According to r²SCAN, Pb16Zn4Ti3SnNb8O48 (Cm, no. 8) has a V/N of 13.6 A^3/atom.
According to HSE, Ba2Mg(BO3)2 (R-3m) has a V/N of 12.5 A^3/atom. When Ba2Mg(BO3)2 (R-3m) is measured, the volume is 12.38 Å³/atom (diffraction).